DFT results

tetragonal magnesium cadmium telluride (MgCd2Te3) (space group I-4m2) by G₀W₀@r²SCAN (with r²SCAN's spin-orbit coupling added) -> calculated lowest direct G₀W₀ quasiparticle gap including SOC 2.19 eV, calculated Eg,dir − Eg (G0W0+SOC) 0.00 eV
Bi8ScIn3Nb4O28 (space group P2/m) by HSE -> calculated band-gap energy 3.01 eV
tetragonal thallium magnesium zinc chloride (Tl24MgZn7Cl40) (space group I-4m2), (100)-oriented surface by r²SCAN -> surface energy σ 0.17 J m-2
cubic cadmium tin oxide (Cd6SnO8) (space group Fm-3m) by r²SCAN -> surface oxygen vacancy formation energy 1.73 eV
tetragonal lithium manganese zirconium chloride (Li2MnZr6Cl15) (space group I4/mmm) by r²SCAN+rVV10 -> total magnetic moment per atom 0.00 μ_B/atom
triclinic RbSbSe2 (space group P-1) by DD-RSH-CAM with spin-orbit coupling -> calculated band-gap energy 2.55 eV
monoclinic GaSi3C3N (space group Pm), Li interstitial defect by r²SCAN (remark: may include the filling of a band) -> single-atom lithium binding energy in the host -3.18 eV, insertion voltage for a single Li atom -3.18 V
CaSnBr4 (space group C2/m) by G0W0 with spin-orbit coupling -> calculated band-gap energy 4.17 eV
cubic monocalcium ferrite (space group Fd-3m) by r²SCAN+U -> calculated band-gap energy 2.45 eV; vs experimental value: CaFe2O4 (orthorhombic, Pnma): band gap 1.9 eV
trigonal Ge2As2Se5 (space group P-3m1), Mg dopant on an As site by the study of a defect (r²SCAN+rVV10, against HSE06's band edges) -> formation energy of the defect with the Fermi level at mid-gap, under growth conditions that favour it -0.43 eV, mid-gap defect formation energy minimised over sites and allowed chemical potentials -0.43 eV
Ti5O2 (space group C2/c) by r²SCAN -> compression modulus 177 GPa
orthorhombic iron orthovanadate (space group Cmcm) by r²SCAN+U -> site magnetic moment (max.) 3.99 Bohr magnetons, saturation magnetization 0.00 T, energy gain of the FM state over the most stable alternative spin configuration -23 meV per magnetic atom; vs experimental value: FeVO4 (P-1): ordered moment 4.51 μB (for Fe, the largest of three sites, along the ellipse's major axis, at 2 K, by neutron diffraction)
tetragonal sodium metatantalate (space group P4/mbm) by r²SCAN (on a learned potential's structures, which DFT didn't relax again where its forces were small, with any size correction from that potential's own relaxations) -> Em (O vacancy, 3D) 0.62 eV
ZrZn2Ga (space group P4/mmm), (111) surface by r²SCAN -> r2SCAN energy change on adsorption of H2O without dissociation -0.73 eV
orthorhombic MgMn2O(PO4)2 (space group Pnma) by r²SCAN+U -> volume 11.4 Å^3/atom
Ti5FeSb2 (space group I4/mcm), (100) surface by r²SCAN -> electron work function 4.02 eV
tetragonal calcium tin germanide (Ca2SnGe2) (space group P4/mbm) by r²SCAN -> E_form -0.62 eV per atom
triclinic ruthenium indium aluminum antimonide (RuIn3Al8Sb12) (space group P1) by r²SCAN+rVV10 -> ρ 4.88 g/cm^3, decomposition energy (negative if stable) 142 meV/atom, cohesive energy 3.38 eV per atom
half-Heusler ErAuPb by r²SCAN -> volume 25.5 Å^3/atom; vs experimental value: volume 25.00 Å³/atom (diffraction)
orthorhombic titanium gallium carbide (Ti3GaC) (space group Cmcm), (001)-oriented surface by r²SCAN -> surface energy σ 2.28 J m-2
monoclinic Ca5Sb2Te2 (space group C2/m) by HSE -> calculated direct band gap 1.06 eV, calculated band gap including spin-orbit coupling 0.97 eV
MnCoSn4 (space group I422) by r²SCAN -> elastic shear modulus 55 GPa, Young's modulus E 132 GPa
Cu3GeS4 (space group I-42m) by r²SCAN -> volume 18.0 Å^3/atom; vs experimental value: Cu3GeS4 (C2/c): volume 28.57 Å³/atom (296 K, diffraction)
Zr2ON2 (space group C2/m) by HSE -> calculated direct band gap 3.16 eV, calculated band gap including spin-orbit coupling 2.90 eV, ρ 6.25 g/cm^3, decomposition energy (negative if stable) 65 meV/atom
Sc3HfIr4 (space group P4/mmm) by r²SCAN -> particle elongation (Gibbs–Wulff construction) 1, flatness of the crystal's equilibrium form 1.06, weighted surface energy γ̄ (Wulff shape) 1.914 J m-2, formation energy at a particle size of 5 nm -0.829 eV per atom, ECS sphericity 0.93
La2MgPtO6 (space group P21/c), (111) surface by r²SCAN -> surface energy σ 1.51 J m-2
orthorhombic sodium palladium oxide (Na2Pd3O4) (space group Immm) by r²SCAN+rVV10 -> compression modulus 116 GPa
orthorhombic vanadium silicide (V6Si5) (space group Ibam) by r²SCAN -> ρ 5.21 g/cm^3, decomposition energy (negative if stable) 6 meV/atom, cohesive energy 5.24 eV per atom, DOS at the Fermi level 0.61 per eV per atom; vs experimental value: V6Si5 (Ti6Ge5 type, Immm): density 5.09 g/cm³
triclinic bismuth manganese vanadium oxide (BiMnVO5) (space group P-1) by r²SCAN -> elastic shear modulus 31 GPa, Young's modulus E 78 GPa
monoclinic AgSeO3 (space group C2/m) by r²SCAN+rVV10 -> site magnetic moment (max.) 0.37 Bohr magnetons, saturation magnetization 0.00 T, energy gain of the FM state over the most stable alternative spin configuration -55 meV per magnetic atom
cubic Ta2VOs intermetallic (space group Fm-3m), (221)-oriented surface by r²SCAN -> surface energy σ 3.03 J m-2
Li5Hg6Ga (space group Cmmm) by r²SCAN -> ρ 9.86 g/cm^3, decomposition energy (negative if stable) 20 meV/atom, cohesive energy 1.44 eV per atom, DOS at the Fermi level 0.29 per eV per atom